Simulation summary

ordered InAs0.75Sb0.25 in P-4m2; MS1; volume per atom: 30.3 Å3/atom
Ca6SO2Cl6 in P-31m; DD-RSH-CAM; calculated direct gap Eg,dir: 7.114 eV
C2H6Mg in P21/c; HSE06+D3; volume per atom: 8.3 Å3/atom
BaCdPt in P4/nmm, +2.4% biaxial strain in the (001) plane; PET-OMAD-S (machine-learned potential); strain energy: 5.265 meV atom⁻¹; average in-plane stress (tensile positive): 1.171 GPa
AgCu in P4/mmm, -1.5% uniaxial deformation along [110]; r2SCAN; unit cell dimension a: 2.763 Å; c lattice constant: 3.772 Å; ρ_calc: 9.885 g/cm^3; avg. NN distance rNN: 2.700 Å; minimum first-shell distance around Ag: 2.700 Å; longest Ag bond length in the first coordination shell: 2.763 Å [observed: unstrained AgCu (amorphous): density 9.75 g/cm³ (metallic glass)]
Au2CdSnS4 in I-42m; LDA; volume per atom: 23.0 Å3/atom
Sc3CoGa3Ge2 in P-62m, +1.5% uniaxial deformation along [1-100]; HSE12s; DOS within ~0.2 eV of EF: 0.209 states/eV per atom; strain energy: 1.883 meV atom⁻¹; longitudinal stress in uniaxial tension (+) or compression (−): 2.386 GPa
Al2V3Mo2 in R-3m; PBEsol; DOS within ~0.2 eV of EF: 0.739 states/eV per atom; shear modulus (VRH average): 72.45 GPa; VRH Young's modulus: 193.0 GPa; c11: 314.3 GPa; c12: 148.2 GPa; c13: 121.1 GPa
ReRu2Sb in I4/mmm; PBEsol+DMFT; largest lasting magnetic moment of any d shell in the paramagnetic regime: 0.216 μB; largest instantaneous d-shell magnetic moment: 1.497 μB; m*/m_band: 1.215
CdMnSi in P4/nmm; LDA; magnetization M: 0.00 μB/atom
Mn3FePt2Ni6 in Pmm2; r2SCAN; DOS within ~0.4 eV of EF: 0.534 states/eV per atom; spin polarization P close to the Fermi level: -30.16 %; maximum spin magnetic moment on a single atom: 3.854 μB
TaNb6WC4 in P3m1, under biaxial strain of +1% in the (0001) plane; r2SCAN; unit cell dimension a: 3.153 Å; c lattice constant: 19.59 Å; ρ_calc: 9.556 g/cm^3; avg. NN distance rNN: 2.191 Å; minimum first-shell distance around W: 2.144 Å; longest W bond length in the first coordination shell: 2.144 Å
A15 Mo3Pt in Pm-3n, +2% biaxial strain in the (001) plane; r2SCAN; ρ_calc: 12.56 g/cm^3; avg. NN distance rNN: 2.569 Å; minimum first-shell distance around Mo: 2.464 Å; longest Mo bond length in the first coordination shell: 3.107 Å; εzz (z normal to the (001) plane): -1.252 %
Li3PSe4 in Pmn21, under biaxial strain of -2.4% in the (010) plane; PBEsol; strain energy: 2.780 meV atom⁻¹; average in-plane stress (tensile positive): -0.811 GPa
LiCoSi2O6 in R3; CHGNet 0.3.0 (machine-learned potential); shear modulus (VRH average): 98.55 GPa; VRH Young's modulus: 253.3 GPa; c11: 337.8 GPa; c12: 135.8 GPa; c13: 122.8 GPa; c33: 331.0 GPa
TaTi3C2Al2 in Pmm2; PET-OMat-S (machine-learned potential) (remark: without LO-TO splitting); ω_max(Γ): 716 cm⁻¹
Ta3Zr2CN4 in P3m1; PBEsol; DOS within ~0.2 eV of EF: 0.512 states/eV per atom; shear modulus (VRH average): 176.4 GPa; VRH Young's modulus: 440.9 GPa; c11: 543.5 GPa; c12: 176.0 GPa; c13: 115.1 GPa
MnAl in Pm-3m, under biaxial strain of +0.8% in the (001) plane; PBEsol+SOC; DOS within ~0.2 eV of EF: 1.025 states/eV per atom; maximum spin magnetic moment on a single atom: 1.844 μB; maximum on-site orbital magnetic moment (absolute value): 0.035 μB [observed: unstrained MnAl (τ, P4/mmm): ordered moment 1.94 μB (for Mn)]
Sr6AlGaO2 in I4/mmm; HISS; DOS within ~0.4 eV of EF: 0.573 states/eV per atom
C18H16N2O4 in P-1, (100) biaxial strain, ε∥ = -3%, ε⊥ = 0; HSE06+D3; calculated direct gap Eg,dir: 3.592 eV; directionally averaged hole effective mass (harmonic mean): 3.668 m₀
ullmannite-type PdSbSe; rSCAN (remark: doubtful: it includes the strain energy of another functional's geometry); ΔHf: -0.44 eV/atom
beta-InSe in P63/mmc, -2% uniaxial deformation along [0001]; GW (G₀W₀@HSE06); calculated band gap: 1.37 eV [observed: InSe (P63/mmc): band gap 1.34 eV (as the energy of the lowest free exciton, at 17 K, by optical absorption, on a single crystal)]
BeHg4Te5 in I-4; PET-OMat-S (machine-learned potential); volume per atom: 33.4 Å3/atom
CsAgZnSe2 in Cmme, on the lattice of CsAuZnSe2; HSE06; calculated direct gap Eg,dir: 2.992 eV; directionally averaged hole effective mass (harmonic mean): 0.755 m₀
RbCrSe2O8 in P-3, parallel magnetic moments; HSE06; maximum spin magnetic moment on a single atom: 2.838 μB
SrBiSeS in R3m; PET-OMat-S (machine-learned potential); c11: 45.32 GPa; c12: 81.02 GPa; c13: 33.00 GPa; c33: 48.86 GPa; c44: 12.17 GPa
PbSnZnSe3 in I4mm, pressure: 3 GPa; HSE06; volume per atom: 24.6 Å3/atom
Au3Ni5 in I-4m2, magnetic ordering: ferromagnetic; HISS; calculated band gap: 0.00 eV
CaPbMo2O8 in I-4; PBEsol; directionally averaged hole effective mass (harmonic mean): 1.848 m₀
FrKNaSb in P-3m1; LAK (remark: doubtful: it includes the strain energy of another functional's geometry); ΔHf: -0.48 eV/atom
Ta3WB3 in R3m; AM05; DOS within ~0.2 eV of EF: 0.428 states/eV per atom
PdAu6Ga in I4/mmm; HSE06; ΔHf: -0.16 eV/atom